hexagonal YMn3Hf3Ge6 in P6mm, No. 183 by r2SCAN (remark: doubtful: it relaxed to a cell whose proportions differ from the given one's by over 8%) -> atomic volume 19 Å3/atom
InGaN2 in P3m1 by r²SCAN+rVV10 -> atomic volume 13 Å3/atom
tetragonal Pb2SnTiO6 in P4mm, No. 99 by PBE -> atomic volume 14 Å3/atom
Li2Rh2NiSi2 in Pbam by PBE -> atomic volume 14 Å3/atom
trigonal SiC in P3m1, No. 156 by Tersoff (force field) -> atomic volume 11 Å3/atom [expt.: SiC (R3m): volume = 10.35 Å³/atom (diffraction)]
LiLaAg2 in P4/mmm by rSCAN -> atomic volume 23 Å3/atom
NiZnInSn in P3m1 by PBE -> atomic volume 20 Å3/atom
orthorhombic NiGe in Pnma, No. 62 by PBEsol -> atomic volume 13 Å3/atom [expt.: volume = 13.40 Å³/atom (diffraction)]
orthorhombic MgHf2O5 in Cmcm, No. 63, uniaxially strained by +2.25% along [001] by PET-OMat-S (machine-learned potential) -> atomic volume 14 Å3/atom
LaFeNi4 in P-6m2, -1.2% biaxial strain in the (11-20) plane by CHGNet 0.3.0 (machine-learned potential) -> atomic volume 14 Å3/atom
hcp Ru in P63/mmc by rSCAN -> atomic volume 13 Å3/atom [expt.: volume = 13.57 Å³/atom (diffraction)]
trigonal Pt3Se4Te2 in P3m1, No. 156, +1% isotropic strain within the (0001) plane by rev-vdW-DF2 -> atomic volume 22 Å3/atom
Cu in Fm-3m by PBE -> atomic volume 12 Å3/atom [expt.: volume = 11.81 Å³/atom (diffraction)]
Si5C3Ge2 in Cm by PBEsol -> atomic volume 14 Å3/atom
Ti2CoAl3 in P4mm by PBEsol -> atomic volume 14 Å3/atom
tetragonal LiPt6Cd in P4/mmm, No. 123 by PET-OMAD-S (machine-learned potential) -> atomic volume 15 Å3/atom
hexagonal HfV4C3 in P6_3/mmc, No. 194, P = 5 GPa by PET-MAD-S 1.6 (machine-learned potential) -> atomic volume 11 Å3/atom
hexagonal-diamond Ge by optB88-vdW -> atomic volume 24 Å3/atom [expt.: Ge (Fd-3m): volume = 22.63 Å³/atom (298 K, diffraction)]
Nb4AsP3 in C2, +2.25% biaxial strain in the (010) plane by PET-MAD-S 1.6 (machine-learned potential) -> atomic volume 17 Å3/atom
hexagonal RbMgBO3 in P6_3/mmc, No. 194 by r²SCAN+rVV10 -> atomic volume 11 Å3/atom
simple cubic Bi by SevenNet-l3i5 (machine-learned potential) -> atomic volume 35 Å3/atom [expt.: Bi (R-3m): volume = 35.39 Å³/atom (diffraction)]
orthorhombic ordered Hf0.75Zr0.25O2 in Amm2, No. 38, uniaxially strained by -1.6% along [010] by PBEsol -> atomic volume 11 Å3/atom
monoclinic Ge3C in P2/m, No. 10, +1.2% isotropic strain within the (001) plane by PBE -> atomic volume 19 Å3/atom
Sr2NbTiO6 in P4/mmm by MACE-MPA-0 (machine-learned potential) -> atomic volume 13 Å3/atom
B2 RuAl, +1.2% isotropic strain within the (001) plane by revTPSS -> atomic volume 13 Å3/atom [expt.: unstrained RuAl (Pm-3m): volume = 13.39 Å³/atom (diffraction)]
Cs5Cl4I in P4/mmm by PBE -> atomic volume 46 Å3/atom
orthorhombic HfSi in Cmmm, No. 65 by LDA -> atomic volume 17 Å3/atom [expt.: HfSi (Pnma): volume = 16.97 Å³/atom (diffraction)]
monoclinic Ce3ZrO8 in C2/m, No. 12, -0.75% isotropic strain within the (100) plane by PBEsol -> atomic volume 12 Å3/atom
cubic perovskite BaZrO3, uniaxially strained by +0.5% along [111] by PBE -> atomic volume 15 Å3/atom [expt.: unstrained BaZrO3 (Pm-3m): volume = 14.73 Å³/atom (diffraction)]
orthorhombic ordered In0.5Ga0.25Al0.25N in Aem2, No. 39 by PET-OMat-S (machine-learned potential) -> atomic volume 13 Å3/atom
trigonal ordered ZnSe0.5Te0.5 in P3m1, No. 156 by PW91 -> atomic volume 26 Å3/atom
trigonal Fe2Co7Ni in P3m1, No. 156, +4.5% isotropic strain within the (0001) plane by SevenNet-l3i5 (machine-learned potential) -> atomic volume 11 Å3/atom